Computed values

We ran DFT-PBE on rock salt HfC and found that its mean atomic volume is 12.5 Å^3/atom. When ordered SrHf0.5Zr0.5O3 (P4/mbm, tetragonal) is calculated with MACE-MPA-0 (machine-learned potential), the max. Γ phonon freq. (computed cell) is 775.4 1/cm and the ΔE vs. I4/m order is 0.308 meV atom⁻¹. When AlInScN3 (Cm, monoclinic) is calculated with DFT-PBEsol, the distance from nitrogen to the closest atom in its first coordination shell is 2.003 Å and the largest N–ligand distance in the first coordination shell is 2.362 Å. We ran PW91 on AuRbSe (Cmcm, orthorhombic) and found that its average electron effective mass is 0.62 m_e. When Cr11AgO17 (R3m, rhombohedral) is calculated with PBE+U, the mean atomic volume is 12.7 Å^3/atom. When MnB2ZrO6 (R-3) is calculated with DFT-PBE, the largest atomic spin magnetic moment is 4.518 Bohr magnetons. When Mo2NbHf (P2/m, monoclinic) is calculated with vdW-DF-cx, the near-Fermi-level density of states (DOS, window half-width ≈ 0.2 eV) is 1.054 states/eV per atom and the ⟨vF⟩ is 4.368 10⁵ m/s. When ordered CuGa0.5Al0.5Te2 (I-4, tetragonal) is calculated with DFT-PBE, the a-axis length is 6.098 Å, the cell length c is 12.14 Å, the mass density is 5.400 g/cm3, the average distance from each atom to its closest neighbor is 2.618 Å, the distance from copper to the closest atom in its first coordination shell is 2.598 Å and the largest Cu–ligand distance in the first coordination shell is 2.599 Å. When BiTiBaNaO6 (F-43m, cubic) (pressure: 3 GPa) is calculated with CHGNet 0.3.0 (machine-learned potential), the mean atomic volume is 13.5 Å^3/atom. When a sheet of ZrNbS2Te2 is calculated with DFT (LDA), the near-Fermi-level density of states (DOS, window half-width ≈ 0.2 eV) is 0.605 states/eV per atom. Experimentally, Pt3Ag (Pm-3m) has a volume of 14.83 Å³/atom (diffraction). We ran DFT-PBEsol on L1₂-ordered Pt3Ag and found that its mean atomic volume is 15.3 Å^3/atom. When Cd3Zn3S5Se (P3m1) is calculated with PET-OMat-S (machine-learned potential), the mean atomic volume is 23.7 Å^3/atom.